HSE06 predicts that half-Heusler LiZnAs (space group F-43m) has a calculated energy band gap of 1.64 eV. Measurements on LiZnAs (F-43m) find a band gap of 1.5 eV (direct). r2SCAN predicts that the (010) surface of Hf3InO (space group Cmcm) has an E_vac − EF of 3.74 eV. linear response in r2SCAN gives Sr2Pd7ZnP3 (space group I-4m2) a λ of 0.35. r2SCAN+rVV10 gives ordered Hf0.5Ti0.5N (space group P4/mmm) a cell volume per atom of 10.6 Å³ per atom. Allen and Dynes's formula (on r2SCAN's linear response, with PBEsol's spin-orbit correction) gives Sc5Bi4Se (space group I4/mmm) a superconducting critical temperature Tc from the isotropic Eliashberg equations of 0.3 K and a r2SCAN superconducting coherence length in the clean limit, including any spin-orbit correction of 1300 nm. r2SCAN predicts that TbCr6Ge6 (space group Amm2) has an enthalpy of formation of -0.19 eV per atom. r2SCAN, of the electrons alone, at long wavelengths gives Ca2SnO4 (space group Pbam) a n_max − n_min of 0.057 and a refractive index n of 1.913. r2SCAN+U gives VWO4 (space group Pbcn) a calculated energy band gap of 0.00 eV. PBEsol, from the optical spectrum gives Y3Zr2N4 (space group P-3m1) (wavelength: 633, thickness: 10) a Drude plasma energy ħω_p of 2.86 eV. LDA predicts that Li2NiGa (space group F-43m) (compare: mixture) has a V0 (LDA) of 11.61 Å³ per atom and a LDA formation energy of -0.327 eV per atom. r2SCAN gives HoVO4 (space group I41/a) a cell volume per atom of 11.6 Å³ per atom. Experimentally, HoVO4 (I41/amd) has a volume of 13.30 Å³/atom (diffraction). r2SCAN predicts that NaAgGa2O4 (space group I-4) has a rigidity modulus of 30 GPa and an elastic modulus (E) of 81 GPa.